Calculated properties

- WGe₂ (space group I4/mmm), (001) biaxial strain, ε = +2%: vdW-DF (remark: without LO-TO splitting) highest phonon wavenumber at q = 0 (without LO–TO splitting) 254 cm⁻¹
- GaRh₂Zr (space group I4/mmm): PET-OMat-S (machine-learned potential) (remark: without LO-TO splitting) highest phonon wavenumber at q = 0 (without LO–TO splitting) 216 cm⁻¹
- Ac2YTl3Te6 (space group C2/m), -1% biaxial strain in the (010) plane: DFT-PBEsol (remark: without LO-TO splitting) highest phonon wavenumber at q = 0 (without LO–TO splitting) 142 cm⁻¹
- In2Al2NP3 (space group Pmm2), +3% uniaxial strain along [010]: DFT (r2SCAN) (remark: without LO-TO splitting) highest phonon wavenumber at q = 0 (without LO–TO splitting) 632 cm⁻¹
- zinc-blende InP (space group F4̄3m), applied [001]–[110] shear of +3.6%: vdW-DF-cx (remark: without LO-TO splitting) highest phonon wavenumber at q = 0 (without LO–TO splitting) 300 cm⁻¹; vs measured: unstrained InP (zinc blende, F-43m): highest zone-centre phonon 302 cm⁻¹ (confocal micro-Raman)
- Sn₂HfS₄Se₂ (space group Cm), (001) biaxial strain, ε = -2.4%: rVV10 (remark: without LO-TO splitting) highest phonon wavenumber at q = 0 (without LO–TO splitting) 320 cm⁻¹
- Sn₂CdPbSe₄ (space group Pmmm), applied [100]–[010] shear of +3.38%: DFT (LDA) (remark: without LO-TO splitting) highest phonon wavenumber at q = 0 (without LO–TO splitting) 148 cm⁻¹
- Sr3PBr3 (space group Pm-3m): SG4 (remark: without LO-TO splitting) highest phonon wavenumber at q = 0 (without LO–TO splitting) 190 cm⁻¹
- InSiS3 (space group P-31m), -0.5% biaxial strain in the (0001) plane: HSE06+D3 (remark: without LO-TO splitting) highest phonon wavenumber at q = 0 (without LO–TO splitting) 607 cm⁻¹
- Si-III, at 2 GPa: DFT (r2SCAN) (remark: without LO-TO splitting) highest phonon wavenumber at q = 0 (without LO–TO splitting) 477 cm⁻¹; vs measured: Si (diamond, Fd-3m) at ambient pressure: highest zone-centre phonon 520.2 cm⁻¹ (single crystal, 298 K, Raman scattering)
- Ga₂AlInTeSe₃ (space group Cm): HSE06+D3(BJ) (remark: without LO-TO splitting) highest phonon wavenumber at q = 0 (without LO–TO splitting) 390 cm⁻¹
- PtZrSSe₃ (space group Pm): rVV10 (remark: without LO-TO splitting) highest phonon wavenumber at q = 0 (without LO–TO splitting) 365 cm⁻¹
- HgCd₄Te₅ (space group Imm2): Stillinger-Weber (force field) (remark: without LO-TO splitting) highest phonon wavenumber at q = 0 (without LO–TO splitting) 202 cm⁻¹
- InGeS₃ (space group C2/m), (001) biaxial strain, ε = -3%: rVV10 (remark: doubtful: this method may have relaxed the cell to another structure than the given one; without LO-TO splitting) highest phonon wavenumber at q = 0 (without LO–TO splitting) 419 cm⁻¹
- Cu₃Ge (space group Pm3̄m): DFT (LDA) (remark: without LO-TO splitting) highest phonon wavenumber at q = 0 (without LO–TO splitting) 231 cm⁻¹
- VCo (space group Pm-3m): DFT (LDA) (remark: without LO-TO splitting) highest phonon wavenumber at q = 0 (without LO–TO splitting) 198 cm⁻¹
- BiCaSe₃ (space group C2/m): DFT-PBEsol (remark: without LO-TO splitting) highest phonon wavenumber at q = 0 (without LO–TO splitting) 208 cm⁻¹
- PtIn2 (space group Fm-3m), +2.4% biaxial strain in the (111) plane, other dimensions held: PET-OMAD-S (machine-learned potential) (remark: without LO-TO splitting) highest phonon wavenumber at q = 0 (without LO–TO splitting) 125 cm⁻¹
- GaMo₂Ta (space group P4/mmm): hybrid DFT (HSE06) (remark: without LO-TO splitting) highest phonon wavenumber at q = 0 (without LO–TO splitting) 242 cm⁻¹
- ZrCaN₂ (space group R3̄m): SevenNet-0 (machine-learned potential) (remark: without LO-TO splitting) highest phonon wavenumber at q = 0 (without LO–TO splitting) 565 cm⁻¹
- YLuHgO2 (space group I4mm), on the lattice of YLuAgO2: DFT (r2SCAN) (remark: without LO-TO splitting) highest phonon wavenumber at q = 0 (without LO–TO splitting) 542 cm⁻¹
- 1T-NbTe2 (space group P-3m1): vdW-DF2 (remark: without LO-TO splitting) highest phonon wavenumber at q = 0 (without LO–TO splitting) 223 cm⁻¹; vs measured: NbTe2 (monoclinic distorted 1T, C2/m): highest zone-centre phonon 254.1 cm⁻¹ (Raman spectroscopy)
- PtMo₃Nb₄ (space group Pmmm), (001) biaxial strain, ε = +1.5%: MACE-MPA-0 (machine-learned potential) (remark: without LO-TO splitting) highest phonon wavenumber at q = 0 (without LO–TO splitting) 232 cm⁻¹
- ZrCu2 (space group P21/m), on the lattice of ZrGe2: hybrid DFT (HSE06) (remark: without LO-TO splitting) highest phonon wavenumber at q = 0 (without LO–TO splitting) 209 cm⁻¹